LiCrS2 [P-3m1] by PBEsol (remark: not the ground state) => highest spin moment of any atom 2.848 μ_B [measured: ordered moment = 2.26 μB (for Cr, powder neutron diffraction)]
Er3Tb5Co2Pb2 [F-43m] by PBE => E_form -0.28 eV atom⁻¹
2H-Ag by MACE-MPA-0 (machine-learned potential) => atomic volume 18.0 Å^3/atom [measured: volume = 17.81 Å³/atom (diffraction)]
CsRbI2 [P4/mmm] by SevenNet-l3i5+D3(BJ) (machine-learned potential) => B_0 14 GPa
CsRbGe2I6 [Pm] by PBEsol => lowest optical phonon frequency at Γ (imaginary shown as negative) 21.47 cm-1
Bi2SiWO8 [Pm] by rev-vdW-DF2 => atomic volume 15.2 Å^3/atom
CdFe2Al2O7 [C2/c] by PBE+U => unit-cell edge length a 13.03 Å, length of lattice vector b 9.174 Å, cell parameter along the c axis 5.597 Å, β (conventional cell) 104.6 °
PtPdGe2 [Pmn21] by SCAN => electronic DOS in a window of about ±0.2 eV centered on the Fermi energy 0.257 states/eV per atom
SnO2 [P3121], +1% biaxial strain in the (10-10) plane, other dimensions held by PBE => energy difference ΔE with respect to the unstrained lattice 0.454 meV atom⁻¹, average in-plane stress (σ_xx + σ_yy)/2 (tensile > 0) 0.418 GPa
GeSi2N4 [Pm] by PBE => calculated lowest direct band-gap energy E_dir 4.025 eV
Pb4SnSe5 [I4/mmm] by PBE => atomic volume 29.5 Å^3/atom
WSeTe, sheet, -2.4% biaxial strain in its plane by HSE06@PBE => calculated lowest direct band-gap energy E_dir 1.778 eV
Ta3Al2C3Si2 [R3m] by PBEsol => atomic volume 12.7 Å^3/atom
Pb8S7Se [P2/m] by vdW-DF-cx => atomic volume 26.8 Å^3/atom
wurtzite MgO, -3% biaxial strain in the (11-20) plane by PBEsol => atomic volume 11.5 Å^3/atom [measured: unstrained MgO (Fm-3m): volume = 9.34 Å³/atom (diffraction)]
Sn3C3Si2 [P3m1] by PBE => atomic volume 16.6 Å^3/atom